First-principles data

Crystal, Symmetry, Case, Method, Remark, Result, experiment
HfN3NbZr, "P3m1, no. 156", -, DFT-PBE, -, ΔE_f -1.51 eV per atom, -
NbO4Ru, "Cmmm, no. 65", "+6.75% shear, axes [100] and [001]", DFT-PBE, -, magnetic moment 0.17 μB/atom, -
InGaSe2, P-6m2, -, optB86b-vdW, -, ΔE_f -0.51 eV per atom, -
BaHf2O6Sr, "P4/mmm, no. 123", -, revTPSS, -, electron band mass 0.47 mₑ, -
Ga2InN3, "Cm, no. 8", -, DFT-PBE, -, a-axis length 12.28 angstrom; cell parameter along the b axis 3.328 angstrom; c-axis lattice parameter 7.985 angstrom; D_calc 6.248 g/cm³; mean nearest-neighbor separation 1.999 angstrom; cell angle beta (conventional cell) 105.1 °, -
NbO6TaTl2, "P4/mmm, no. 123", -, MACE-MPA-0+D3(BJ) (machine-learned potential), -, polycrystalline shear modulus in the Voigt-Reuss-Hill approximation 88.12 GPa; Hill Young's modulus E_H 231.3 GPa; second-order elastic constant C11 348.6 GPa; second-order elastic constant C12 132.7 GPa; second-order elastic constant C13 134.1 GPa; second-order elastic constant C33 350.4 GPa, -
Hf2N4NbZr, "Cmmm, no. 65", "-4.5% strain along the [001] axis, no transverse cell relaxation", DFT-r2SCAN, doubtful, energy relative to the unstrained structure 39.63 meV/atom, -
Ga4Al2P3As3, P3m1, -, SevenNet-l3i5 (machine-learned potential), -, polycrystalline shear modulus in the Voigt-Reuss-Hill approximation 33.33 GPa; Hill Young's modulus E_H 85.69 GPa; second-order elastic constant C11 114.7 GPa; second-order elastic constant C12 47.40 GPa; second-order elastic constant C13 35.14 GPa; second-order elastic constant C33 134.4 GPa, -
AsGa, "P63/mmc, no. 194", -, DFT-PBEsol, -, bulk modulus 78 GPa, "AsGa (cubic, F-43m): bulk modulus = 75 GPa"
FeSb2, "I4/mcm, no. 140", -, DFT-r2SCAN, not the ground state, magnetic moment 0.80 μB/atom, -
TaWTe4, -, sheet, DFT-PBEsol, -, ΔE_f -0.18 eV per atom, -
GeHg2O5Sn, "P3m1, no. 156", -, MS2, doubtful: it includes the strain energy of another functional's geometry, ΔE_f -1.01 eV per atom, -
I3P, "R-3, no. 148", uniaxial strain ε = -0.5% along [1-100], rev-vdW-DF2, -, calculated energy band gap 1.89 eV, -
GeO4W, "Pnna, no. 52", (010) in-plane biaxial strain of +0.5%, DFT-r2SCAN, -, electron band mass 2.31 mₑ, -
Hf2Au, I4/mmm, +1.5% biaxial strain in the (001) plane, WC, -, atomic volume 20.2 Å³/atom, unstrained Hf2Au (I4/mmm): volume = 20.19 Å³/atom (diffraction)
Li2CdSnSi2, R3m, -, DFT (LDA), doubtful: it includes the strain energy of another functional's geometry, ΔE_f -0.12 eV per atom, -